crystal	space group	case	experiment	functional	remark	result
SSeSn	-	atomically thin sheet	-	HSE06@PBE	doubtful	ionization potential 6.55 eV
Co10Fe3Pt	P3m1, trigonal	+1% biaxial strain in the (0001) plane	-	DFT (PBEsol)	-	net moment 1.68 μB per atom
ZrSiC2	R3m	-	-	HSE06@PBE	-	computed band gap 1.77 eV
Ga2In3P5	R3m, rhombohedral	+0.75% uniaxial strain along [11-20]	-	DFT (PBEsol)	-	volume 23.3 Å³ per atom
Mg3O4Zn	Cmmm, orthorhombic	-	-	PBE+D3	-	computed band gap 3.38 eV
Al4As4InSb	Imm2, orthorhombic	-	-	MACE-MPA-0 (machine-learned potential)	-	bulk modulus 66 GPa
Ca4O5Zn	I4/m, tetragonal	-	-	MACE-MPA-0 (machine-learned potential)	-	bulk modulus 109 GPa
Sc3V3Tl2C2	P-4m2	-1% biaxial strain in the (110) plane	-	PET-OMat-S (machine-learned potential)	-	volume 16.0 Å³ per atom
AlGaIn2N4	Cm, monoclinic	+1% biaxial strain in the (100) plane	-	GFN1-xTB (tight binding)	-	energy relative to the unstrained cell 1.493 meV/atom; mean in-plane stress, positive in tension 1.589 GPa
As2In5PSb2	Cm, monoclinic	-	-	PET-OMat-S (machine-learned potential)	-	lowest optical phonon at the zone centre (negative if imaginary) 37.25 cm⁻¹
BiNiO3	R3c, rhombohedral	+4.5% biaxial strain in the (11-20) plane	unstrained BiNiO3 (P-1): ordered moment = 1.76 μB (for Ni, 5 K, neutron powder diffraction)	revPBE	-	largest spin moment on one atom 0.705 μB
Hg4SSe2Te	P3m1	-	-	PET-MAD-S 1.6 (machine-learned potential)	-	bulk modulus 45 GPa